compound, space group, case, experiment, method, remark, result
zinc-blende ZnO, -, "temperature: 300, grain: 20", "ZnO (wurtzite, P63mc): thermal conductivity 60 W/(m K) (in the basal plane)", HSE, -, "largest eigenvalue of the κl tensor at 300 K (HSE06 + BTE) 59.90 W/m-K; mean lattice contribution to the thermal conductivity at 300 K with all elements monoisotopic (Boltzmann equation, HSE06) 67.25 W/m-K; 4-phonon scattering normalised by total scattering for heat-transporting modes at 300 K (phonon Boltzmann equation, HSE06 hybrid DFT) 11.2 %; phonon MFP at 50% of cumulative κL at 300 K from the HSE06 Boltzmann transport equation 158.3 nm; lattice thermal conductivity κa at 300 K (Boltzmann transport, HSE06 hybrid functional) 59.90 W/m-K; phononic thermal conductivity κph parallel to the crystallographic b axis at 300 K from the BTE at the HSE06 level 59.90 W/m-K"
Mg3O11Ta6, "P-3m1, trigonal", temperature: 300, -, HSE, -, "largest eigenvalue of the κl tensor at 300 K (HSE06 + BTE) 19.69 W/m-K; mean lattice contribution to the thermal conductivity at 300 K with all elements monoisotopic (Boltzmann equation, HSE06) 18.26 W/m-K; 4-phonon scattering normalised by total scattering for heat-transporting modes at 300 K (phonon Boltzmann equation, HSE06 hybrid DFT) 1.7 %; phonon MFP at 50% of cumulative κL at 300 K from the HSE06 Boltzmann transport equation 155.0 nm; lattice thermal conductivity κa at 300 K (Boltzmann transport, HSE06 hybrid functional) 19.69 W/m-K; phononic thermal conductivity κph parallel to the crystallographic b axis at 300 K from the BTE at the HSE06 level 19.69 W/m-K"
wurtzite gallium monophosphide, "P63mc, hexagonal", temperature: 300, GaP (F-43m): thermal conductivity 110 W/(m K) (300 K), HSE, -, "largest eigenvalue of the κl tensor at 300 K (HSE06 + BTE) 116.55 W/m-K; mean lattice contribution to the thermal conductivity at 300 K with all elements monoisotopic (Boltzmann equation, HSE06) 126.12 W/m-K; 4-phonon scattering normalised by total scattering for heat-transporting modes at 300 K (phonon Boltzmann equation, HSE06 hybrid DFT) 20.0 %; phonon MFP at 50% of cumulative κL at 300 K from the HSE06 Boltzmann transport equation 1199.0 nm; lattice thermal conductivity κa at 300 K (Boltzmann transport, HSE06 hybrid functional) 116.55 W/m-K; phononic thermal conductivity κph parallel to the crystallographic b axis at 300 K from the BTE at the HSE06 level 116.55 W/m-K"
ScAlO3, Pna21, -, -, HSE, -, largest eigenvalue of the κl tensor at 300 K (HSE06 + BTE) 6.13 W/m-K
lithium yttrium tetrafluoride, "P4/nbm, tetragonal", temperature: 300, "LiYF4 (I41/a): thermal conductivity 5.3 W/(m K) (in the basal plane, 300 K)", HSE, -, "largest eigenvalue of the κl tensor at 300 K (HSE06 + BTE) 8.83 W/m-K; mean lattice contribution to the thermal conductivity at 300 K with all elements monoisotopic (Boltzmann equation, HSE06) 7.38 W/m-K; 4-phonon scattering normalised by total scattering for heat-transporting modes at 300 K (phonon Boltzmann equation, HSE06 hybrid DFT) 6.0 %; phonon MFP at 50% of cumulative κL at 300 K from the HSE06 Boltzmann transport equation 19.1 nm; lattice thermal conductivity κa at 300 K (Boltzmann transport, HSE06 hybrid functional) 8.83 W/m-K; phononic thermal conductivity κph parallel to the crystallographic b axis at 300 K from the BTE at the HSE06 level 8.83 W/m-K"
GeRuS4Sn2, "P1, triclinic", temperature: 300, -, HSE, -, "largest eigenvalue of the κl tensor at 300 K (HSE06 + BTE) 11.00 W/m-K; mean lattice contribution to the thermal conductivity at 300 K with all elements monoisotopic (Boltzmann equation, HSE06) 10.29 W/m-K; 4-phonon scattering normalised by total scattering for heat-transporting modes at 300 K (phonon Boltzmann equation, HSE06 hybrid DFT) 3.0 %; phonon MFP at 50% of cumulative κL at 300 K from the HSE06 Boltzmann transport equation 139.6 nm; lattice thermal conductivity κa at 300 K (Boltzmann transport, HSE06 hybrid functional) 10.94 W/m-K; phononic thermal conductivity κph parallel to the crystallographic b axis at 300 K from the BTE at the HSE06 level 8.97 W/m-K"
ClF2V, "C2/m, monoclinic", temperature: 300, -, HSE06+D3, without scattering by spins, "largest eigenvalue of the κl tensor at 300 K (HSE06 + BTE) 14.79 W/m-K; mean lattice contribution to the thermal conductivity at 300 K with all elements monoisotopic (Boltzmann equation, HSE06) 9.42 W/m-K; lattice thermal conductivity κa at 300 K (Boltzmann transport, HSE06 hybrid functional) 1.33 W/m-K; phononic thermal conductivity κph parallel to the crystallographic b axis at 300 K from the BTE at the HSE06 level 12.08 W/m-K; lattice thermal conductivity along the c axis at 300 K (BTE, HSE06) 14.79 W/m-K"
ramsdellite titanium(IV) oxide, -, -, -, HSE, -, largest eigenvalue of the κl tensor at 300 K (HSE06 + BTE) 9.17 W/m-K
Si2ON2, Pbcn, temperature: 300, -, HSE, -, "largest eigenvalue of the κl tensor at 300 K (HSE06 + BTE) 78.61 W/m-K; mean lattice contribution to the thermal conductivity at 300 K with all elements monoisotopic (Boltzmann equation, HSE06) 69.29 W/m-K; 4-phonon scattering normalised by total scattering for heat-transporting modes at 300 K (phonon Boltzmann equation, HSE06 hybrid DFT) 7.7 %; phonon MFP at 50% of cumulative κL at 300 K from the HSE06 Boltzmann transport equation 206.9 nm; lattice thermal conductivity κa at 300 K (Boltzmann transport, HSE06 hybrid functional) 52.84 W/m-K; phononic thermal conductivity κph parallel to the crystallographic b axis at 300 K from the BTE at the HSE06 level 73.00 W/m-K"
CuO4Pd3, "Pmna, orthorhombic", temperature: 300, -, HSE, without scattering by spins, "largest eigenvalue of the κl tensor at 300 K (HSE06 + BTE) 76.02 W/m-K; mean lattice contribution to the thermal conductivity at 300 K with all elements monoisotopic (Boltzmann equation, HSE06) 79.19 W/m-K; lattice thermal conductivity κa at 300 K (Boltzmann transport, HSE06 hybrid functional) 76.02 W/m-K; phononic thermal conductivity κph parallel to the crystallographic b axis at 300 K from the BTE at the HSE06 level 66.80 W/m-K; lattice thermal conductivity along the c axis at 300 K (BTE, HSE06) 74.52 W/m-K"
ThVN3, R3c, temperature: 300, -, HSE, -, "largest eigenvalue of the κl tensor at 300 K (HSE06 + BTE) 4.57 W/m-K; mean lattice contribution to the thermal conductivity at 300 K with all elements monoisotopic (Boltzmann equation, HSE06) 4.56 W/m-K; 4-phonon scattering normalised by total scattering for heat-transporting modes at 300 K (phonon Boltzmann equation, HSE06 hybrid DFT) 5.6 %; phonon MFP at 50% of cumulative κL at 300 K from the HSE06 Boltzmann transport equation 16.6 nm; lattice thermal conductivity κa at 300 K (Boltzmann transport, HSE06 hybrid functional) 4.57 W/m-K; phononic thermal conductivity κph parallel to the crystallographic b axis at 300 K from the BTE at the HSE06 level 4.57 W/m-K"
Au5Na3S4, "R-3m, rhombohedral", -, -, HSE, -, largest eigenvalue of the κl tensor at 300 K (HSE06 + BTE) 1.90 W/m-K